Computed values

With r2SCAN+D3(BJ), we obtain for rock-salt potassium hydride a volume per atom of 22 Å^3/atom. In experiments on it, the volume is 23.15 Å³/atom (diffraction).
Calculations on Ag2Sn (Fm-3m, No. 225) with DFT (PBEsol) yield a volume per atom of 22 Å^3/atom.
With rSCAN, we obtain for zinc-blende InP (F-43m) a volume per atom of 26 Å^3/atom. In experiments on InP (F-43m), the volume is 25.41 Å³/atom (diffraction).
With PET-OMat-S+D3(BJ) (machine-learned potential), we obtain for AlInN2 (R3m, No. 160) a volume per atom of 13 Å^3/atom.
Calculations on bcc molybdenum (uniaxial [111] strain of +3%) with spline MEAM (force field) yield a volume per atom of 16 Å^3/atom. Experimentally, unstrained Mo (Im-3m) has a volume of 15.57 Å³/atom (diffraction).
Calculations on Ir2P (diiridium phosphide) (Fm-3m, No. 225) with MACE-MPA-0 (machine-learned potential) yield a volume per atom of 14 Å^3/atom. When it is measured, the volume is 14.19 Å³/atom (diffraction).
Calculations on IrO2 (P42/mnm) with DFT (r2SCAN) yield a volume per atom of 11 Å^3/atom. In the lab, it shows a volume of 10.68 Å³/atom (diffraction).
With PET-OMat-S (machine-learned potential), we obtain for TiSi3C4 (P-4m2) (-1% biaxial strain in the (001) plane) a volume per atom of 11 Å^3/atom.
Calculations on B1 lithium chloride with PET-OMat-S (machine-learned potential) yield a volume per atom of 17 Å^3/atom. As measured, it has a volume of 17.00 Å³/atom (diffraction).
With DFT (PBE), we obtain for rock-salt lithium iodide a volume per atom of 27 Å^3/atom. Experimentally, it has a volume of 27.00 Å³/atom (diffraction).
Calculations on A15 SbV3 with DFT (PBE) yield a volume per atom of 15 Å^3/atom. Experiment gives SbV3 (Pm-3n) a volume of 15.07 Å³/atom (diffraction).
Calculations on α-Ta2C (P-3m1) with DFT (r2SCAN) yield a volume per atom of 14 Å^3/atom. Experimentally, it has a volume of 13.77 Å³/atom (293 K, diffraction).
Calculations on B2 CoGa with DFT (r2SCAN) yield a volume per atom of 12 Å^3/atom. In experiments on it, the volume is 11.92 Å³/atom (diffraction).
With DFT (PBEsol), we obtain for antifluorite Li2Te (Fm-3m) a volume per atom of 22 Å^3/atom. When it is measured, the volume is 22.93 Å³/atom (diffraction).
Calculations on FLi2 (P-3m1, No. 164) with DFT (PBEsol) yield a volume per atom of 12 Å^3/atom.
Calculations on L12 Ag3Mg (Pm-3m, No. 221) with DFT (r2SCAN) yield a volume per atom of 17 Å^3/atom. Experiment gives it a volume of 17.34 Å³/atom (diffraction).
With MACE-MPA-0 (machine-learned potential), we obtain for AlN4Sc3 (I4/mmm, No. 139) (biaxial ε_∥ = -0.5%, (001) plane) a volume per atom of 11 Å^3/atom.
With DFT (PBEsol), we obtain for rock-salt KCl (Fm-3m) (at 4 GPa) a volume per atom of 26 Å^3/atom. Measurements on KCl (Fm-3m) at ambient pressure find a volume of 31.15 Å³/atom (diffraction).
With PBEsol+D3(BJ), we obtain for Al2As2InP (I-4m2, No. 119) a volume per atom of 23 Å^3/atom.
Calculations on Al2PAs (P-4m2) (+2% biaxial strain in the (001) plane) with DFT (PBEsol) yield a volume per atom of 22 Å^3/atom.
With DFT (PBEsol), we obtain for CMoTiZr (P63mc, No. 186) a volume per atom of 15 Å^3/atom.
Calculations on zinc-blende cadmium selenide (F-43m, No. 216) (under 3 GPa pressure) with LDA+SOC yield a volume per atom of 26 Å^3/atom. In the lab, CdSe (P63mc) at ambient pressure shows a volume of 28.05 Å³/atom (diffraction).
With PET-OMAD-S (machine-learned potential), we obtain for NaCl-type barium sulphide a volume per atom of 32 Å^3/atom. Measurements on it find a volume of 32.58 Å³/atom (diffraction).
With PET-OMAD-S (machine-learned potential), we obtain for zinc-blende AlP (F-43m) (+1% uniaxial strain along [111]) a volume per atom of 21 Å^3/atom.
With DFT (r2SCAN), we obtain for γ-vanadium dihydride a volume per atom of 6 Å^3/atom. In the lab, it shows a volume of 6.49 Å³/atom (diffraction).
With DFT (r2SCAN), we obtain for face-centered cubic titanium a volume per atom of 17 Å^3/atom. As measured, Ti (P63/mmc) has a volume of 17.66 Å³/atom (diffraction).
With MACE-MPA-0 (machine-learned potential), we obtain for N3TiW2 (P-6m2, No. 187) a volume per atom of 10 Å^3/atom.
Calculations on La3NY (Pm-3m, No. 221) with DFT (PBEsol) yield a volume per atom of 27 Å^3/atom.
With DFT (PBEsol), we obtain for MoNTi (I41md, No. 109) a volume per atom of 12 Å^3/atom.
With PET-MAD-S 1.6 (machine-learned potential), we obtain for CsCl-type OsSi a volume per atom of 13 Å^3/atom. In experiments on OsSi (P213), the volume is 13.22 Å³/atom (diffraction).
With DFT (LDA), we obtain for Rb2HgO2 (I4/mmm) a volume per atom of 23 Å^3/atom. In the lab, it shows a volume of 24.39 Å³/atom (diffraction).
Calculations on L12 Pd3Sn (Pm-3m, No. 221) with DFT (PBEsol) yield a volume per atom of 16 Å^3/atom. When it is measured, the volume is 15.61 Å³/atom (diffraction).